1. marcasite-type RuAs2 (Pnnm): r²SCAN0 computed band gap 1.87 eV; vs experimental value: band gap 0.69 eV (powder, temperature-dependent resistivity)